Task: estimate the r2SCAN+rVV10 result for rhombohedral SrAg$_2$PbCl$_6$ in R$\bar{3}$, No. 148 (ε_[1$\bar{1}$00] = -1.5%, uniaxial).
Answer: atomic volume 28.3 Å³/atom

Q: What does LDA give for tetragonal ordered Mg$_{0.5}$Hg$_{0.5}$SnP$_2$ in I$\bar{4}$, No. 82?
A: The atomic volume is 24.3 Å³/atom.

Q: What does PET-MAD-S 1.6+D3(BJ) (machine-learned potential) give for triclinic Zn$_4$SeS$_3$F$_4$ in P1, No. 1?
A: The atomic volume is 19.2 Å³/atom.

Task: estimate the r2SCAN+D3(BJ) result for rhombohedral Sb$_2$Se$_2$Te in R3m, No. 160 (ε_[1$\bar{1}$00] = +1.2%, uniaxial).
Answer: atomic volume 29.0 Å³/atom
Experimentally, unstrained Sb2Se2Te (R3m) has a volume of 28.79 Å³/atom (diffraction).

Q: What does PBEsol give for tetragonal PdZnAgCu in P4mm, No. 99?
A: The atomic volume is 13.9 Å³/atom.

Q: What does SevenNet-l3i5+D3(BJ) (machine-learned potential) give for cubic LiNbOsSn in F$\bar{4}$3m, No. 216?
A: The atomic volume is 15.9 Å³/atom.

Q: What does WC give for cubic Ag (silver) in Fm$\bar{3}$m, No. 225 (ε_[110] = +1%, uniaxial)?
A: The atomic volume is 16.9 Å³/atom.
In experiments on unstrained Ag (Fm-3m), the volume is 16.87 Å³/atom (diffraction).

Task: estimate the r²SCAN result for Cu2ZnPbSe4 in I-42m.
Answer: atomic volume 23.9 Å³/atom

Q: What does PBEsol give for tetragonal AgTaF$_6$ (silver hexafluorotantalate) in P4$_2$/mcm, No. 132?
A: The atomic volume is 14.8 Å³/atom.
As measured, it has a volume of 14.98 Å³/atom (diffraction).

Task: estimate the HSE06 result for Heusler TaCo$_2$Al (ε_[110] = -1.5%, uniaxial).
Answer: atomic volume 13.0 Å³/atom

Task: estimate the AM05 result for trigonal TiCr$_2$SiC$_4$ in P3m1, No. 156.
Answer: atomic volume 10.7 Å³/atom

Q: What does MACE-MPA-0 (machine-learned potential) give for cubic ordered Sr$_{0.25}$Ca$_{0.75}$O in Pm$\bar{3}$m, No. 221?
A: The atomic volume is 15.0 Å³/atom.